Q: What does DFT-LDA give for strontium lead sulfide (SrPb$_3$S$_4$) in Pm-3m, No. 221?
A: The isotropic shear modulus μ (Hill approximation) is 33.45 GPa, the E$_{Hill}$ is 85.48 GPa, the highest Γ-point phonon frequency of the simulation cell is 225.0 cm^-1, the energy of mixing ΔE$_{mix}$ (reference states: PbS and SrS, both in space group Fm-3m) is -11.75 meV atom⁻¹, the Poisson's ratio (Voigt–Reuss–Hill average) is 0.278 and the polycrystalline longitudinal sound velocity is 3.960 km/s.

Task: estimate the GGA-PBEsol result for Cu10InSn in C2/m (-2.4% biaxial strain in the (010) plane) (remark: doubtful).
Answer: electronic density of states near the Fermi level (within about 0.4 eV) 0.276 states/eV per atom

Q: What does HSE06+D3(BJ) give for 3R-WS2 in R3m (-1.2% biaxial strain in the (0001) plane)?
A: The calculated energy gap is 1.61 eV.
In experiments on unstrained WS2 (3R, R3m), the optical gap is 2.07 eV.

Q: What does PET-OMAD-S (machine-learned potential) give for barium tin sulfide (Ba$_3$SnS$_4$) in Pmm2, No. 25?
A: The lowest optical-branch frequency at the BZ center (negative for an imaginary mode) is 35.87 cm^-1.

Q: What does SevenNet-0 (machine-learned potential) give for CuAuAgIn in P42/mmc?
A: The isotropic shear modulus μ (Hill approximation) is 10.88 GPa, the E$_{Hill}$ is 31.53 GPa, the elastic tensor component C$_{11}$ is 120.2 GPa, the elastic tensor component C$_{12}$ is 97.66 GPa, the elastic tensor component C$_{13}$ is 93.09 GPa and the elastic tensor component C$_{33}$ is 130.9 GPa.

Q: What does GGA-PBEsol give for SrAu$_2$Al intermetallic in R-3m, No. 166?
A: The lowest optical-branch frequency at the BZ center (negative for an imaginary mode) is 81.07 cm^-1, the phonon contribution to the basal-plane electrical resistivity at 300 K is 8.879 μΩ-cm, the ρ$_{ph}$(300 K) along c is 50.76 μΩ-cm, the λ$_e$-ph is 0.402 and the electron mean free path λ (300 K) is 10.35 nm.

Q: What does r2SCAN+SOC give for WTaGe$_2$Si$_2$ in Amm2, No. 38?
A: The electronic density of states near the Fermi level (within about 0.2 eV) is 0.236 states/eV per atom.

Q: What does r²SCAN give for Al$_4$AsS$_3$ in I4/mmm, No. 139?
A: The lowest optical-branch frequency at the BZ center (negative for an imaginary mode) is 62.11 cm^-1.

Q: What does SOGGA give for delafossite CuInO$_2$ in R-3m, No. 166 (applied [0001]–[1-100] shear of +2.4%) (remark: without LO-TO splitting)?
A: The highest optical phonon frequency at Γ is 658 cm^-1.
Experiment gives unstrained CuInO2 (3-layer polytype, R-3m) a highest zone-centre phonon of 678 cm⁻¹ (powder, Raman).

Q: What does GGA-PBEsol give for Ti$_2$VCN$_2$ in Cm, No. 8?
A: The incompressibility is 276 GPa.

Q: What does MACE-MPA-0 (machine-learned potential) give for calcium copper oxide (CaCuO$_2$) in P4/mmm, No. 123?
A: The enthalpy of formation is -1.92 eV/atom.

Task: estimate the rVV10 result for Sn$_2$ScSbS$_5$ in R3m, No. 160 (remark: without LO-TO splitting).
Answer: highest optical phonon frequency at Γ 307 cm^-1

Task: estimate the GGA-PBEsol result for cesium gold iodide (Cs$_5$AuI$_4$) in I4/mmm, No. 139.
Answer: enthalpy of formation -1.38 eV/atom

Q: What does LAK give for hexagonal FeGe in P6/mmm (-1.5% biaxial strain in the (10-10) plane)?
A: The magnetic moment is 1.16 μB/atom.
Experiment gives unstrained FeGe (B20, P213) a saturation moment per atom of 0.5 μB (bulk, field-saturated helimagnet).

Q: What does SOGGA11 give for ZrNiCuAl intermetallic in F-43m, No. 216?
A: The electronic density of states near the Fermi level (within about 0.2 eV) is 0.487 states/eV per atom and the avg. Fermi velocity v$_F$ is 3.535 10⁵ m/s.

Q: What does AM05 give for tin copper germanide (SnCuGe) in F-43m, No. 216?
A: The lowest optical-branch frequency at the BZ center (negative for an imaginary mode) is 137.4 cm^-1.

Q: What does GGA-PBEsol give for Cd$_5$ZnSeS$_3$Te$_2$ in Cm, No. 8 (-1% (010) biaxial strain)?
A: The volume per atom is 26.9 A^3/atom.

Q: What does HSE give for Be3ZnSe4 in P-43m (at 7.5 GPa) (remark: without LO-TO splitting)?
A: The highest optical phonon frequency at Γ is 612 cm^-1.

Task: estimate the TM result for TlInSeI$_6$ in I-4, No. 82.
Answer: electron effective mass m* 0.55 m0

Q: What does GGA-PBEsol give for Pd in Fm-3m, No. 225 (-0.75% (111) biaxial strain)?
A: The electronic density of states near the Fermi level (within about 0.2 eV) is 2.168 states/eV per atom, the avg. Fermi velocity v$_F$ is 3.013 10⁵ m/s, the polarization-averaged intraband plasma energy is 7.574 eV, the ω$_p$ (basal plane) is 7.698 eV, the Drude ħω_p (c-axis component) is 7.321 eV and the orientationally averaged ρλ figure of merit is 3.977 10⁻¹⁶ Ω m².
In experiments on unstrained Pd (Fm-3m), the plasma energy is 5.5 eV and the plasma energy is 6.5 eV (crystalline, Drude range up to 0.16 eV, damping 0.16 eV, optical).

Task: estimate the optB86b-vdW result for RhCu$_3$Al$_4$ intermetallic in P4/mmm, No. 123.
Answer: volume per atom 13.2 A^3/atom

Task: estimate the DFT-LDA result for lead zirconium oxide (PbZrO$_3$) in P2$_1$/m, No. 11.
Answer: calculated energy gap 2.81 eV

Task: estimate the r²SCAN result for In2Al in I4/mcm.
Answer: a 7.226 angstrom, lattice constant c 5.377 angstrom, crystal density 6.072 g/cm^3 and mean nearest-neighbour distance 2.929 angstrom

Task: estimate the r2SCAN-L result for K$_2$Na$_2$GeO$_4$ in C2/m, No. 12.
Answer: calculated direct gap E$_g$,dir 1.044 eV

Task: estimate the GGA-PBEsol result for Na$_2$HOBr in P2$_1$/m, No. 11.
Answer: isotropic shear modulus μ (Hill approximation) 11.80 GPa, E$_{Hill}$ 30.79 GPa, Poisson's ratio (Voigt–Reuss–Hill average) 0.305, polycrystalline longitudinal sound velocity 3.822 km/s, polycrystalline transverse sound velocity 2.026 km/s and θ$_D$ from the mean sound velocity 264.7 K

Q: What does WC give for Ta$_2$GaC MAX phase in P6$_3$/mmc, No. 194?
A: The electronic density of states near the Fermi level (within about 0.2 eV) is 0.385 states/eV per atom.

Q: What does r²SCAN give for BeSiP$_2$ in I-42d, No. 122?
A: The isotropic shear modulus μ (Hill approximation) is 76.71 GPa, the E$_{Hill}$ is 183.2 GPa, the elastic tensor component C$_{11}$ is 175.7 GPa, the elastic tensor component C$_{12}$ is 59.58 GPa and the elastic tensor component C$_{13}$ is 62.17 GPa.

Q: What does PET-OMat-S (machine-learned potential) give for W2MoGeC4 in P3m1 (on the lattice of W2MoSiC4) (remark: without LO-TO splitting)?
A: The highest optical phonon frequency at Γ is 726 cm^-1.

Q: What does HSE give for CrMo$_3$Ru$_2$ intermetallic in R-3m, No. 166 (ε$_{biax}$ = +2.4% in the (11-20) plane, all other strains zero)?
A: The lowest optical-branch frequency at the BZ center (negative for an imaginary mode) is 60.80 cm^-1.

Task: estimate the r²SCAN result for ZnGa$_6$SiN$_8$ in P-42m, No. 111 (remark: doubtful).
Answer: directional harmonic mean hole mass ⟨1/m$_h$*⟩⁻¹ 0.999 m0

Q: What does GGA-PBEsol give for ordered Sr$_{0.5}$Ca$_{1.5}$Ag$_3$In in R3m, No. 160?
A: The electronic density of states near the Fermi level (within about 0.4 eV) is 0.495 states/eV per atom, the isotropic shear modulus μ (Hill approximation) is 23.17 GPa, the E$_{Hill}$ is 61.51 GPa, the elastic tensor component C$_{11}$ is 93.10 GPa, the elastic tensor component C$_{12}$ is 42.60 GPa and the elastic tensor component C$_{13}$ is 41.18 GPa.

Q: What does HSE give for HfZr2N in Immm (remark: without LO-TO splitting)?
A: The highest optical phonon frequency at Γ is 571 cm^-1.